First-principles data

Ir3Ni (P-6m2)
functional: TM
density of states within about 0.2 eV of the Fermi level: 1.384 states/eV per atom
mean Fermi velocity: 3.389 10⁵ m/s

ZnPt<sub>2</sub>MgBa (I-4m2)
functional: PET-MAD-S 1.6 (machine-learned potential)
volume: 21.6 Å³ per atom

AlZnSbTe (R3m), -2% uniaxial strain parallel to [1-100]
functional: DFT (r2SCAN)
mean transverse strain: 0.524 %

strontium orthotitanate (Pbam)
functional: DFT-LDA
calculated band gap: 2.58 eV
measured: Sr2TiO4 (Ruddlesden-Popper n=1 layered perovskite, tetragonal, I4/mmm): band gap 3.33 eV (powder, UV-Vis diffuse reflectance)

Cu<sub>2</sub>SiS<sub>3</sub> (Cmc2<sub>1</sub>), (001)-plane biaxial strain: -3%
functional: hybrid DFT (HSE06)
remark: without LO-TO splitting
highest zone-center phonon: 596 cm⁻¹

AgS<sub>2</sub> (Pa-3)
functional: r2SCAN+SOC
density of states within about 0.4 eV of the Fermi level: 0.457 states/eV per atom

Mg2Cd3Se3Te2 (R3m), -3.6% uniaxial strain along [0001]
functional: DFT (PBEsol)
lowest optical phonon at the zone centre (negative if imaginary): 21.00 cm⁻¹

ScHgRbF<sub>6</sub> (P312), -1.2% uniaxial strain parallel to [11-20]
functional: HSE06+BSE
binding energy of the lowest direct exciton: 2.227 eV
energy of the lowest bright exciton: 3.187 eV
refractive index at 589 nm with excitons: 1.580

Zn<sub>4</sub>CdMgO<sub>6</sub> (Pmm2)
functional: DFT (PBEsol)
hole mass (harmonic mean over directions): 0.516 m_e
shear modulus (Hill average): 33.89 GPa
Young's modulus (Hill average): 93.72 GPa
Poisson's ratio (Hill average): 0.383
longitudinal speed of sound in a polycrystal: 5.688 km/s

Cu<sub>6</sub>AsN (Fm-3m)
functional: DFT (PBEsol)
remark: doubtful
mean electronic relative permittivity: 10.71
long-wavelength refractive index (mean over directions): 3.272

Zn<sub>2</sub>Hg<sub>2</sub>CdS<sub>5</sub> (I-4m2)
functional: DSH
calculated band gap: 1.91 eV

Pd<sub>3</sub>Te<sub>2</sub> (R32)
functional: vdW-DF
volume: 23.9 Å³ per atom

Ge<sub>2</sub>Sn<sub>4</sub>Se<sub>5</sub>Te (P3m1)
functional: SCAN
calculated smallest direct gap: 0.397 eV

ordered ZnS<sub>0.5</sub>Se<sub>0.5</sub> (P3m1), pressure: 4 GPa
functional: DD-r2SCANH
calculated smallest direct gap: 3.263 eV

L10 titanium aluminide, shear strain of +3.6% between the [001] and [110] directions
functional: DFT (PBEsol)
density of states within about 0.2 eV of the Fermi level: 0.926 states/eV per atom
mean Fermi velocity: 3.615 10⁵ m/s
energy relative to the unstrained cell: 7.715 meV/atom
shear stress: 4.345 GPa

ZnCuY<sub>2</sub>As<sub>2</sub>O<sub>2</sub> (P-4m2)
functional: DFT-LDA
volume: 15.8 Å³ per atom

ilmenite-type sodium manganese trichloride
functional: hybrid DFT (HSE06)
remark: without LO-TO splitting
highest zone-center phonon: 236 cm⁻¹

10H-silicon carbide (P3m1), -0.5% uniaxial strain parallel to [0001]
functional: DFT (PBEsol)
remark: without LO-TO splitting
highest zone-center phonon: 950 cm⁻¹
measured: unstrained SiC (3-layer polytype, F-43m): highest zone-centre phonon 795 cm⁻¹ (Raman)

RuIn3 (P42/mnm), +3.6% shear strain between [001] and [110]
functional: hybrid DFT (HSE06)
calculated band gap: 0.53 eV

chalcopyrite CuGaS2 (I-42d), +1.5% biaxial strain in the (001) plane
functional: r2SCAN0
calculated band gap: 3.06 eV
measured: unstrained CuGaS2 (I-42d): band gap 2.5 eV (10 K, free-exciton photoluminescence)

Al<sub>2</sub>CuNiCo (P3m1)
functional: vdW-DF-cx
volume: 13.0 Å³ per atom

magnesium orthogermanate (P-3m1)
functional: DFT (r2SCAN)
density: 4.001 g/cm³
mean distance to the nearest neighbour: 1.848 Å
lattice constant a: 5.994 Å
lattice constant c: 4.941 Å
mean distance from the Ge site to its 4 nearest neighbours: 1.767 Å
measured: Mg2GeO4 (olivine, Pnma): density 4.029 g/cm³ (single crystal, 298 K)

Pt<sub>2</sub>Ti<sub>2</sub>Sr (I4/mmm), lattice fixed to that of SrZr<sub>2</sub>Pt<sub>2</sub>
functional: MS1
density of states within about 0.2 eV of the Fermi level: 0.755 states/eV per atom

Ga<sub>2</sub>InBP<sub>3</sub>Sb (Amm2)
functional: hybrid DFT (HSE06)
calculated band gap: 1.30 eV

ordered RbCl<sub>0.5</sub>Br<sub>0.5</sub> (P4/mmm)
functional: SCAN+rVV10
volume: 37.7 Å³ per atom

AgPt<sub>5</sub>Pd<sub>3</sub> (Imm2)
functional: r2SCAN+SOC
remark: doubtful: it includes the strain energy of another functional's geometry
energy of mixing from Pt8Ag and Pd8Ag in the I4/mmm structure: -23.54 meV/atom

Nb<sub>2</sub>ZrC<sub>2</sub> (R-3m), lattice fixed to that of TaNb<sub>2</sub>C<sub>2</sub>
functional: HSE03
density of states within about 0.2 eV of the Fermi level: 0.199 states/eV per atom

antiperovskite Ca3SnO (Pm-3m), +0.75% biaxial strain in the (111) plane
functional: optB88-vdW
calculated band gap: 0.00 eV

potassium indium tungstate (P-3m1), lattice fixed to that of RbInW<sub>2</sub>O<sub>8</sub>
functional: DFT (r2SCAN)
remark: without LO-TO splitting
highest zone-center phonon: 1010 cm⁻¹

Ge<sub>9</sub>C (R3m), +1.6% axial strain along [0001] at fixed cross-section
functional: hybrid DFT (HSE06)
calculated band gap: 0.00 eV

B<sub>2</sub>NP (P-4m2)
functional: PBEsol on HSE06 bands + SOC
electron mobility at 300 K (mean over directions): 680.7 cm²/(V s)
electron mobility at 300 K (in the basal plane): 837.4 cm²/(V s)
electron mobility at 300 K (along c): 367.4 cm²/(V s)
hole mobility at 300 K (mean over directions): 477.2 cm²/(V s)
hole mobility at 300 K (in the basal plane): 485.0 cm²/(V s)
hole mobility at 300 K (along c): 461.6 cm²/(V s)

PbCo<sub>2</sub>Sc (Fm-3m)
functional: SevenNet-l3i5 (machine-learned potential)
volume: 15.9 Å³ per atom